Calculated properties

| compound | symmetry | functional | Slack-model lattice thermal conductivity κL at 300 K [W/(m·K)] | experimental value |
|---|---|---|---|---|
| cubic cesium tin bromide | - | Slack's formula on r²SCAN+rVV10's elastic constants | 1.2 | thermal conductivity = 0.6 W/(m K) (295 K) |
| PdZrSe2S2 | P-3m1, trigonal | Slack's formula on r²SCAN+rVV10's elastic constants | 3.2 | - |
| ZnIn2SnN4 | I-42m, tetragonal | Slack's formula on r²SCAN's elastic constants | 6.8 | - |
| hexagonal La2O2S | P-3m1 | Slack's formula on r²SCAN's elastic constants | 12.0 | thermal conductivity = 0.05 W/(cm K) (hexagonal, single crystal) |
| RaThO3 | P4/mbm, tetragonal | Slack's formula on r²SCAN's elastic constants | 6.3 | - |
| KCuO2 | Cmcm | Slack's formula on r²SCAN's elastic constants | 1.4 | - |
| zircon-type thorium silicate | - | Slack's formula on r²SCAN's elastic constants | 3.8 | - |
| NaLuSi | F-43m, cubic | Slack's formula on r²SCAN's elastic constants | 11.6 | - |
| Co2UO6 | P-31m, trigonal | Slack's formula on r²SCAN's elastic constants | 8.8 | - |